First-principles data

Within HISS, a (11-20)-oriented surface of magnesium cadmium sulfide Mg2Cd3S5 (R-3m) (t_film = 7.5 Å) (remark: doubtful: it includes the strain energy of another functional's geometry) is found to have a surface energy of 0.75 J/m².
A neutral native hafnium interstitial (Hf_i) in Hf3Fe2In intermetallic (P4/mmm) (24 atoms per supercell) was studied in PBEsol (remark: doubtful), where its net spin moment of the cell equals 0.302 μB and its largest spin moment on one atom equals 0.152 μB.
AgAl (Pmmn) was studied in r²SCAN, where its lattice constant a equals 2.901 Å, its lattice constant b equals 4.718 Å and its lattice constant c equals 4.760 Å.
Within r2SCANh, Hg2Mg3STe4 (Cm) is found to have a calculated band gap of 0.46 eV.
Within r²SCAN, the (001) surface of ZrAg4 (Immm) (7.3 Å film) is found to have a surface energy of 0.94 J/m².
Germanium on the silicon site (Ge_Si) in V4C2Si (Cmcm) (substitution level 1/6) was studied in MACE-MPA-0 (machine-learned potential), where its substitution energy equals 0.45 eV.
Within r²SCAN, Ga2NAs (Pm) is found to have a density of states within about 0.4 eV of the Fermi level of 0.079 states/eV per atom.
a (0001)-oriented ilmenite-type CoTiO3 surface (t_film = 4.6 Å) was studied in r²SCAN (remark: doubtful: it includes the strain energy of another functional's geometry), where its surface energy equals 1.18 J/m².
Rhodium on the cobalt site (Rh_Co) in TaIrCo4 intermetallic (F-43m) (substitution level 1/16) was studied in PET-OMat-S (machine-learned potential), where its substitution energy equals 0.34 eV.
S substituting for O (3-fold site) in Zn2SnO4 (Cmmm) (1 in 16) was studied in r²SCAN, where its lattice constant a equals 5.723 Å, its lattice constant b equals 9.101 Å, its lattice constant c equals 3.250 Å, its mean distance from the doped site to its 3 nearest neighbours equals 2.243 Å and its change in volume per atom equals 2.810 %.
Scandium on the hafnium site (Sc_Hf) (site 1 of 2) in hafnium titanium niobium silicide Hf2TiNbSi8 (Pm) (substitution level 1/4) was studied in r2SCAN+SOC (remark: doubtful: it includes the strain energy of another functional's geometry), where its substitution energy equals -0.21 eV.
Within r2SCAN+rVV10, RhCo3Ni2 intermetallic (Pm) is found to have a net magnetic moment of 1.34 μB per atom.
Within HSE06, VRu2Ni intermetallic (P4/mmm) is found to have a volume of 12.4 Å³ per atom.
Within PET-OMAD-S (machine-learned potential), the tantalum niobium molybdenum carbide Ta5Nb2MoC8 (Pm) is found to have a volume of 11.2 Å³ per atom.
Within HSE06, the (100) surface of MnFe7 (I4/mmm) (5.9 Å film) (remark: doubtful) is found to have a work function of 4.91 eV.
demicheleite-(Cl) (BiSCl) was studied in r2SCAN+D3(BJ), where its lattice constant a equals 7.809 Å, its lattice constant b equals 3.989 Å and its lattice constant c equals 9.921 Å. When it is measured, a = 7.7, b = 4, c = 9.87 Å (diffraction, on the paper's own axes).